First-principles data

Within DFT (r2SCAN), alpha-ThSi2-type LaSi₂ is found to have a plasma frequency of 5.0 eV, a ⟨v_F²⟩^(1/2) of 0.68 ×10⁶ m/s, an ω_log of 20 meV, a ħω̄_2 of 26 meV, a λ⟨ω²⟩ of 370 meV² and a phonon energy at which the cumulative electron-phonon coupling λ(ω) reaches half its total of 22 meV.
Ag₂CaO₄ (space group I4₁/a) (at T = 300 K) was studied in DFT (r2SCAN), where its median free path of the heat carriers equals 51 nm, its median speed of heat-carrying phonons equals 2.9 km s⁻¹ and its median relaxation time of heat-carrying phonons equals 17 ps.
HgZnSe2 (space group I-42d) was studied in r2SCAN and r2SCAN+rVV10, where its static k value equals 16.0.
Within DFT (r2SCAN), Ca₆FNSn₂ (space group Fm-3m) (at T = 600 K) is found to have a phononic part of the thermal conductivity of 1.7 W/(m K), a monoisotopic lattice thermal conductivity of 1.7 W/(m K), a phonon thermal conductivity for a grain size of 100 nm of 1.5 W/(m K), a phonon thermal diffusivity of 0.98 mm²/s, a heat capacity at constant volume (Cv) of 1.73 MJ/(m³ K) and a heat-capacity-weighted anharmonic phonon linewidth as a percentage of frequency of 7.5.
Within r2SCAN+SOC, holes in RhAsP (space group P21/c) (remark: The undoped crystal's own electrons and holes change the coefficient by 10 μV/K or more up to 10¹⁸ per cm³ at 600 K and up to 10¹⁹ at 900 K, and the second set's often at heavier doping and lower temperature too. Those values hang on the gap, and on giving electrons and holes the same relaxation time. r2SCAN usually makes a gap too narrow. HSE06 gives these bands a gap of 0.87 eV) is found to have an absolute Seebeck coefficient S(T = 300 K) at doping level N = 1e+18 cm⁻³ of 470 μV/K, an absolute Seebeck coefficient S(T = 300 K) at doping level N = 1e+19 cm⁻³ of 280 μV/K, an absolute Seebeck coefficient S(T = 300 K) at doping level N = 1e+20 cm⁻³ of 120 μV/K and an absolute Seebeck coefficient S(T = 300 K) at doping level N = 1e+21 cm⁻³ of 46 μV/K.
Within DFT (r2SCAN), LiLaTiO4 (space group P4/nmm) is found to have a formation enthalpy of -3.31 eV atom⁻¹.
Within r2SCAN+SOC, p-type transport in BaO₈Si₂U (space group Cmcm) (remark: The holes are so heavy that they may hop rather than move in bands, which the calculation assumes) is found to have an absolute Seebeck coefficient S(T = 900 K) at doping level N = 1e+18 cm⁻³ of 801 μV/K, an absolute Seebeck coefficient S(T = 900 K) at doping level N = 1e+19 cm⁻³ of 603 μV/K, an absolute Seebeck coefficient S(T = 900 K) at doping level N = 1e+20 cm⁻³ of 404 μV/K and an absolute Seebeck coefficient S(T = 900 K) at doping level N = 1e+21 cm⁻³ of 201 μV/K.
Within r2SCAN+U and HSE06, CrO₄Ta (space group I4₁md) is found to have an elastic stiffness C11 of 491 GPa, an elastic stiffness C12 of 28.6 GPa, an elastic stiffness C13 of 156 GPa, an elastic stiffness C33 of 453 GPa, an elastic stiffness C44 of 119 GPa and an elastic stiffness C66 of 45.9 GPa.
ZnPdTeO6 (space group P-31c) was studied in DFT (r2SCAN), where its formation enthalpy equals -1.00 eV atom⁻¹.
Within DFT (r2SCAN), NZP (NaO₁₂P₃Zr₂) is found to have an rms atomic displacement of sodium per Cartesian direction at 298 K of 0.173 Å, an rms atomic displacement of zirconium per Cartesian direction at 298 K of 0.068 Å, an rms atomic displacement of phosphorus per Cartesian direction at 298 K of 0.074 Å and an rms atomic displacement of oxygen per Cartesian direction at 298 K of 0.111 Å.
Within DFT (r2SCAN), CuN₂O₆ (space group Pmn2₁) is found to have a computed direct band gap of 1.44 eV.
Within DFT (r2SCAN), pseudocubic P₄Si₃ (space group P-43m) is found to have a highest polar LO phonon frequency of 532 1/cm.
Within DFT (r2SCAN), Al₂CaHLaMgO₁₃Si₃ (space group P2₁/m) is found to have a wavenumber of the most intense infrared band of 3302 1/cm, an intensity of the strongest IR band of 1488 km/mol, a total infrared absorption intensity of 17614 km/mol and a highest polar LO phonon frequency of 3318 1/cm.
AgAsNa₂ (space group Cmcm) was studied in DFT (r2SCAN), where its largest linear electro-optic coefficient equals 0.00 pm/V, its (n³r)_max equals 0.00 pm/V and its maximum electro-optic figure of merit n³r/ε (ε along the field) equals 0.00 pm/V.
Within DFT (r2SCAN), AgS₇SiSm₃ (space group P6₃) (remark: signs depend on the cell's orientation) is found to have an ionic contribution to the Pockels coefficient r33 of 0.76 pm/V, an ionic contribution to the Pockels coefficient r13 of -0.48 pm/V, an ionic contribution to the Pockels coefficient r41 of 0.13 pm/V and an ionic contribution to the Pockels coefficient r51 of 0.00 pm/V.
Within PBEsol+SOC, InIr₄MgSc₂ (space group P4/mmm) is found to have a λ of 0.14, a share of the total EPC constant due to the three lowest-frequency phonon branches of 24 %, a superconducting transition temperature of 0.00 K, a superconducting Tc from anisotropic theory of 0.00 K, a Sommerfeld constant γ including the electron-phonon factor (1 + λ) of 6.8 mJ/(K² mol of formula units) and a N_↑(EF) + N_↓(EF) of 0.32 per eV per atom.
Electrons in TaO2 (space group I41/a) was studied in r2SCAN+SOC (remark: The undoped crystal's own electrons and holes change the coefficient by 10 μV/K or more up to 10¹⁹ per cm³ at 600 K and up to 10²⁰ at 900 K, and the second set's often at heavier doping and lower temperature too. Those values hang on the gap, and on giving electrons and holes the same relaxation time. r2SCAN usually makes a gap too narrow. HSE06 gives these bands a gap of 1.07 eV), where its absolute Seebeck coefficient S(T = 600 K) at doping level N = 1e+18 cm⁻³ equals -307 μV/K, its absolute Seebeck coefficient S(T = 600 K) at doping level N = 1e+19 cm⁻³ equals -351 μV/K, its absolute Seebeck coefficient S(T = 600 K) at doping level N = 1e+20 cm⁻³ equals -231 μV/K and its absolute Seebeck coefficient S(T = 600 K) at doping level N = 1e+21 cm⁻³ equals -96 μV/K.
BiInS3 (space group Pnma) was studied in r2SCAN+rVV10, where its high-frequency edge of the phonon DOS equals 326 1/cm, its average phonon wavenumber equals 176 1/cm, its Debye temperature from the first moment of the phonon density of states equals 337 K, its largest frequency gap in the phonon band structure equals 0 1/cm, its zero-point vibrational energy equals 32.7 meV atom⁻¹ and its constant-volume specific heat capacity at 298 K equals 0.276 J/(g K).
CaCoF₆Fe (space group P4₂nm) was studied in r2SCAN+U, where its vibrational free energy at 50 K equals 47 meV atom⁻¹, its vibrational free energy at 100 K equals 45 meV atom⁻¹, its vibrational free energy at 200 K equals 32 meV atom⁻¹, its vibrational free energy at 298 K equals 10 meV atom⁻¹, its vibrational free energy at 600 K equals -97 meV atom⁻¹ and its vibrational free energy at 1000 K equals -297 meV atom⁻¹.
Cu₂O₄Zn (space group R3m) was studied in DFT (r2SCAN), where its Cu phonon band center equals 238 1/cm, its Zn phonon band center equals 194 1/cm and its O phonon band center equals 420 1/cm.
AlO₄P (space group I-4) was studied in DFT (r2SCAN), where its elastic stiffness C11 equals 68.6 GPa, its elastic stiffness C12 equals -28.7 GPa, its elastic stiffness C13 equals 14.5 GPa, its elastic stiffness C33 equals 66.2 GPa, its elastic stiffness C44 equals 17.7 GPa and its elastic stiffness C66 equals 23.3 GPa.
Within HSE06+SOC, negative charge carriers (e⁻) in GeLa₂MoO₈ (space group I-4) is found to have a largest ratio of power factor to scattering time at 300 K of 9.2 ×10¹⁰ W/(m K² s), a largest ratio of power factor to scattering time at 600 K of 15 ×10¹⁰ W/(m K² s) and a largest ratio of power factor to scattering time at 900 K of 16 ×10¹⁰ W/(m K² s).
Negative charge carriers (e⁻) in CaCuSb (space group P6₃/mmc) was studied in r2SCAN+SOC (remark: The undoped crystal's own electrons and holes change the coefficient by 10 μV/K or more up to 10²⁰ per cm³ at 300 K, up to 10²¹ at 600 K and up to 10²¹ at 900 K, and the second set's often at heavier doping and lower temperature too. Those values hang on the overlap, and on giving electrons and holes the same relaxation time. r2SCAN can close a real gap. HSE06 gives these bands a gap of 0.11 eV), where its absolute Seebeck coefficient S(T = 600 K) at doping level N = 1e+18 cm⁻³ equals -26 μV/K, its absolute Seebeck coefficient S(T = 600 K) at doping level N = 1e+19 cm⁻³ equals -36 μV/K, its absolute Seebeck coefficient S(T = 600 K) at doping level N = 1e+20 cm⁻³ equals -115 μV/K and its absolute Seebeck coefficient S(T = 600 K) at doping level N = 1e+21 cm⁻³ equals -142 μV/K.
ordered Hg₀.₅Zn₀.₅Te (space group P-4m2) was studied in r2SCAN+rVV10, where its mean atomic volume equals 31.2 Å3/atom.
Br₂O₅Sb₄ (space group P2₁/c) was studied in r2SCAN+rVV10, where its mean atomic volume equals 20.5 Å3/atom. Experiment gives it a volume of 20.61 Å³/atom (293 K, diffraction).
P-type transport in 2H-AlCuO₂ was studied in PBEsol on HSE06 bands, where its μ_drift (300 K) equals 8.8 cm2/V·s, its density-of-states-weighted mobility at 300 K equals 920 cm2/V·s, its D(300 K) equals 0.23 cm²/s, its transport lifetime τtr at 300 K equals 15 fs, its acoustic phonon contribution to resistivity (to the nearest 5%) equals 25 and its 300 K effective mass for conductivity calculations equals 3.0 m₀.
CsTe₃TmZn (space group Cmcm) (at T = 300 K) was studied in r2SCAN+rVV10, where its κ_lat (a axis) equals 2.0 W/(m K), its phonon thermal conductivity along b equals 0.49 W/(m K) and its lattice part of the thermal conductivity along c equals 1.2 W/(m K).
ClInO₃Te (space group P2₁/c) (at T = 300 K) was studied in r2SCAN+rVV10, where its median group speed of heat-carrying modes in the direction of best heat conduction equals 2.1 km s⁻¹ and its median lifetime of heat-carrying phonons along the direction of highest thermal conductivity equals 18 ps.
Within DFT (r2SCAN), MoO₆Sm₂ (space group C2/c) (at T = 600 K) is found to have a median free path of the heat carriers of 10 nm, a median speed of heat-carrying phonons of 2.6 km s⁻¹ and a median relaxation time of heat-carrying phonons of 3.9 ps.
Within r2SCAN+SOC, holes in Li3PS4 (space group Pmn21) is found to have an absolute Seebeck coefficient S(T = 900 K) at doping level N = 1e+18 cm⁻³ of 796 μV/K, an absolute Seebeck coefficient S(T = 900 K) at doping level N = 1e+19 cm⁻³ of 598 μV/K, an absolute Seebeck coefficient S(T = 900 K) at doping level N = 1e+20 cm⁻³ of 401 μV/K and an absolute Seebeck coefficient S(T = 900 K) at doping level N = 1e+21 cm⁻³ of 213 μV/K.
Negative charge carriers (e⁻) in BaO₈Si₃Zn (space group P-1) was studied in HSE06+SOC, where its absolute Seebeck coefficient S(T = 900 K) at doping level N = 1e+18 cm⁻³ equals -540 μV/K, its absolute Seebeck coefficient S(T = 900 K) at doping level N = 1e+19 cm⁻³ equals -344 μV/K and its absolute Seebeck coefficient S(T = 900 K) at doping level N = 1e+20 cm⁻³ equals -161 μV/K.
Within r2SCAN+U, CsMnO₁₂P₄ (space group P2₁) (remark: without LO-TO splitting) is found to have a maximum zone-center phonon frequency (no LO-TO splitting) of 1329 1/cm.